Computed values

1. monoclinic SnNb₂O₆ (C2/c): HSEsol computed electronic band gap 2.5 eV [experimental value: optical gap 2.33 eV (roughly, with about 2.45 eV in most powders from a flux, at an unstated temperature, by diffuse reflectance)]
2. monoclinic La₂Ti₂O₇, geometry optimized with r2SCAN: B3LYP computed electronic band gap 4.8 eV [experimental value: band gap 3.8 eV (monoclinic perovskite)]
3. YCd4O(BO3)3 (Cm), on the r2SCAN structure: CAM-B3LYP computed electronic band gap 6.9 eV
4. orthorhombic NaIn(TeO₃)₂ (Pbca), geometry optimized with r2SCAN: r2SCAN0 computed electronic band gap 5.3 eV
5. CoP2 (P21/c), on the r2SCAN structure: r2SCAN0 computed electronic band gap 1.4 eV [experimental value: band gap 0.34 eV (powder, temperature dependence of resistivity)]
6. orthorhombic Ba₂BiInS₅ (Cmc2₁), after r2SCAN+rVV10 structural relaxation: mBJ computed electronic band gap 2.2 eV [experimental value: band gap 1.55 eV]
7. xenotime ErPO₄: HSE06+D3 (remark: 4f levels left out) computed electronic band gap 8.2 eV
8. orthorhombic LaFeO₃: r2SCAN0 computed electronic band gap 5.1 eV
9. orthorhombic NiSO₄ (Cmcm): HSE06 computed electronic band gap 5.0 eV
10. rocksalt AgF (Fm-3m): PBE0 computed electronic band gap 2.2 eV [experimental value: band gap 2.8 eV]
11. orthorhombic BaV₂O₅(SeO₃) (Pnma), geometry optimized with r2SCAN: HISS computed electronic band gap 3.9 eV [experimental value: band gap 2.13 eV (powder, UV-vis diffuse reflectance)]
12. antifluorite Li₂Se: optB88-vdW computed electronic band gap 3.0 eV
13. trigonal RbAg₂SbS₄ (P3₂21), after r2SCAN+rVV10 structural relaxation: mTASK computed electronic band gap 1.7 eV
14. rocksalt GeTe: r2SCANh computed electronic band gap 0.4 eV [experimental value: GeTe (R3m): optical gap 0.8 eV (crystalline, approximate absorption edge, probably Burstein-shifted above the true gap)]
15. trigonal ZrSeS (P3m1), after r2SCAN+rVV10 structural relaxation: HSE06 with spin-orbit coupling computed electronic band gap 1.2 eV [experimental value: ZrSeS (P-3m1): band gap 1.46 eV (single crystal, n-type, approximate)]
16. orthorhombic TiOBr (Pmmn): revPBE+D3 computed electronic band gap 0.0 eV [experimental value: optical gap 2.0 eV (roughly, between 4 and 300 K, by optical transmittance, on a single crystal)]
17. tetragonal Li₂PbGeS₄ (I-42m), geometry optimized with r2SCAN: G₀W₀@r2SCAN, plus r2SCAN's shift by spin-orbit coupling computed electronic band gap 2.7 eV [experimental value: optical gap 2.41 eV (reported as an indirect gap, at an unstated temperature)]
18. rhombohedral perovskite LaAlO₃: HSE06 computed electronic band gap 5.5 eV [experimental value: band gap 5.6 eV (single crystal, optical measurement)]
19. orthorhombic Ru₂Si₃: HSE06 computed electronic band gap 1.1 eV [experimental value: band gap 0.7 eV (orthorhombic, bulk sample, from intrinsic conduction, high-temperature resistivity)]
20. X2 phase Y₂SiO₅, geometry optimized with r2SCAN: G₀W₀@r2SCAN computed electronic band gap 7.3 eV [experimental value: optical gap 6.69 eV (8 K)]
21. α-CaH₂: PBE0 computed electronic band gap 4.8 eV
22. monoclinic CsInTe₂ (C2/c), after r2SCAN+rVV10 structural relaxation: CAM-B3LYP computed electronic band gap 4.8 eV [experimental value: CsInTe2 (I4/mcm): band gap 2.16 eV]
23. orthorhombic Dy₄GaSbS₉ (Aea2), geometry optimized with r2SCAN: CAM-B3LYP (remark: 4f levels left out) computed electronic band gap 5.9 eV [experimental value: band gap 2.58 eV (orthorhombic)]
24. monoclinic K₃CdB₅O₁₀ (P2₁/c), geometry optimized with r2SCAN: PBE0 (remark: it relaxed far from the starting structure) computed electronic band gap 6.4 eV